Computed values

ordered Sb2Se1.5Te1.5, bismuth dopant on a selenium site (Bi_Se) (site 3 of 3) in a sheet, 1 in 6 by PBE (remark: doubtful: the moment doesn't fit the electron count, so bands are partly filled on this k-mesh) => net spin magnetic moment per cell 0.784 μ_B, highest spin moment of any atom 0.091 μ_B
ordered Hf0.5Ti0.5Si [No. 31], (1 0 0) slab, 7.4 Å film by PBE => WF 3.78 eV
Ti5CN4 [No. 12], neutral carbon-on-nitrogen antisite (C_N) (site 2 of 2), 30-atom cell, from the pure elements by PBEsol => E_f 1.90 eV
ilmenite-type magnesium metagermanate, (0001) slab, 9.2 Å film by PBE0@PBE => calculated minimum direct band gap 6.353 eV; vs lab value: bulk MgGeO3 (Pbca): optical gap = 5.68 eV (polycrystal, 295 K, diffuse reflectance)